Calculated properties

Calculations on the (001) facet of Ca2LiICl4 (#2) with r²SCAN+rVV10 yield a valence band maximum below the vacuum level of 7.47 eV.

With RPBE, we obtain for the (101) facet of CuSe2 (#58) (slab: large) a CO adsorption energy (RPBE) of -0.08 eV.

Calculations on BiLa3Cs2Te4 (#65) with r²SCAN+rVV10 yield a volume per atom of 41.0 Å^3/atom.

With r2SCAN, we obtain for CrCaTeO6 (#163) a ΔEf of -2.05 eV per atom.

Calculations on NbLiO2 (#8) with r2SCAN yield a calculated density of 5.56 g/cc, a ΔE vs. competing phases of 163 meV/atom and an atomisation energy per atom of 5.87 eV per atom.

With r²SCAN+rVV10, we obtain for Ag13Te (#2) a crystal elongation from the Wulff construction of 1.01, a flatness of the crystal's equilibrium form of 2.84, a percentage of total facet area from the dominant form in the equilibrium morphology of 61 %, an area-averaged γ of the equilibrium crystal shape (ECS) of 0.63 J/m2, an E_f of a 5 nm nanoparticle of 0.120 eV per atom and a sphericity (Wulff construction) of 0.74.

Calculations on Sr2TeF2 (#139) with r2SCAN yield a total magnetic moment per atom of 0.00 μ_B/atom.

Calculations on the (12-2) facet of Zn3Pd4Ti (#11) with r2SCAN yield a specific surface energy of 1.42 J/m2.

Calculations on BiCaO2Cl (#11) with r²SCAN+rVV10 yield an incompressibility of 49 GPa.

With r2SCAN, we obtain for PbPd2Ac2 (#127) a volume per atom of 27.6 Å^3/atom.

With a hybrid's calculation of manganese's light (HSE06 ΔSCF on r²SCAN+U's structure, scaled to measurement), we obtain for La2CaO2F4 (#139) a Mn²⁺ photoluminescence (PL) energy of 2.41 eV.

With r2SCAN, we obtain for ZnZr3O (#63) an incompressibility of 143 GPa.

With r2SCAN, we obtain for Mg15Te4Se11 (#156) an incompressibility of 45 GPa.

Calculations on Sn4Ta3Hf6C6 (#164) with phonons alone in PBEsol, at 300 K yield a 300 K mean free path of conduction electrons of 7.8 nm.

Calculations on Nd2LuPt2 (R-3) with r2SCAN (remark: 4f moments left out) yield a total magnetic moment per atom of 0.00 μ_B/atom.

Calculations on Cs3TaO5 (#62) with r²SCAN+rVV10 yield a volume per atom of 22.6 Å^3/atom.